formula & symmetry & case & measured & theory & remark & result \\
\hline
tetragonal PdAuAg$_6$ & P4/mmm & - & - & DFT (PBEsol) & - & density of states within about 0.2 eV of the Fermi energy 0.232 states/eV per atom \\
rhombohedral NiFe & R$\bar{3}$m & - & NiFe (alloy, Fm-3m): ordered moment 2.6 μB (for Fe, neutron diffuse scattering) & LAK & - & density of states within about 0.2 eV of the Fermi energy 0.904 states/eV per atom; average electron speed at the Fermi level 3.729 10⁵ m/s; spin polarization ratio near the Fermi energy -72.71 %; highest spin moment of any atom 2.957 μB \\
cubic CaLaCo$_2$O$_6$ & Fm$\bar{3}$m & - & - & DFT (PBEsol) & - & density of states within about 0.2 eV of the Fermi energy 0.873 states/eV per atom; spin polarization ratio near the Fermi energy -82.35 %; highest spin moment of any atom 1.569 μB \\
monoclinic ordered W$_{0.375}$Mo$_{0.625}$ & P2/m & - & - & r2SCAN meta-GGA & doubtful & density of states within about 0.2 eV of the Fermi energy 0.466 states/eV per atom \\
trigonal AuInTe$_2$ & P3m1 & - & - & DFT (PBE) & - & density of states within about 0.2 eV of the Fermi energy 0.235 states/eV per atom \\
hexagonal Rb$_3$Ag$_3$Bi$_2$ & P$\bar{6}$m2 & on the lattice of K3Ag3Bi2 & - & r2SCAN meta-GGA & - & density of states within about 0.2 eV of the Fermi energy 0.091 states/eV per atom \\
GdBi & Fm-3m & +1.6% biaxial strain in the (111) plane, other dimensions held & - & DFT-LDA & doubtful & density of states within about 0.2 eV of the Fermi energy 0.157 states/eV per atom; spin polarization ratio near the Fermi energy 16.19 % \\
AlCu & P4/mmm & -1% biaxial strain in the (110) plane & - & DFT (PBEsol) & - & density of states within about 0.2 eV of the Fermi energy 0.302 states/eV per atom; average electron speed at the Fermi level 9.563 10⁵ m/s; strain-induced change in total energy 2.167 meV/atom; mean in-plane stress σ$_∥$ (positive = tensile) -2.753 GPa \\
tetragonal La$_2$RuVO$_6$ & P4/mmm & - & - & rSCAN & doubtful & density of states within about 0.2 eV of the Fermi energy 0.356 states/eV per atom; spin polarization ratio near the Fermi energy 91.73 %; highest spin moment of any atom 1.485 μB \\
tetragonal Ta$_2$Nb$_2$C$_3$ & I4/mmm & - & - & DFT-LDA & - & density of states within about 0.2 eV of the Fermi energy 0.393 states/eV per atom \\
TiAl3 & Imm2 & - & - & DFT (PBEsol) & - & density of states within about 0.2 eV of the Fermi energy 0.456 states/eV per atom; average electron speed at the Fermi level 4.930 10⁵ m/s \\
tetragonal Pb$_2$SnNbO$_6$ & P4/mmm & - & - & r2SCAN meta-GGA & - & density of states within about 0.2 eV of the Fermi energy 0.382 states/eV per atom \\
bcc Fe & Im-3m & - & ordered moment 2.18 μB (for Fe, spin moment, 3d plus 4s, neutron diffraction), plasma energy 4.1 eV & DFT (PBEsol) & - & density of states within about 0.2 eV of the Fermi energy 0.950 states/eV per atom; average electron speed at the Fermi level 4.122 10⁵ m/s; spin polarization ratio near the Fermi energy 45.84 %; highest spin moment of any atom 2.130 μB; direction-averaged Drude plasma frequency 6.981 eV; product of resistivity and electron mean free path, averaged over directions 5.156 10⁻¹⁶ Ω m² \\
Pt2CuIn & P4/mmm & - & - & PW91 & - & density of states within about 0.2 eV of the Fermi energy 0.270 states/eV per atom; average electron speed at the Fermi level 5.728 10⁵ m/s \\
D022 NbAl3 & I4/mmm & +2.25% shear strain between [110] and [001] & - & DFT (PBE) & - & density of states within about 0.2 eV of the Fermi energy 0.135 states/eV per atom; strain-induced change in total energy 2.597 meV/atom; τ$_{shear}$ 2.310 GPa \\
orthorhombic TaNi$_3$Cu$_3$Ga & Pmmm & -0.8% uniaxial strain along [100] & - & PBE+SOC & - & density of states within about 0.2 eV of the Fermi energy 0.995 states/eV per atom \\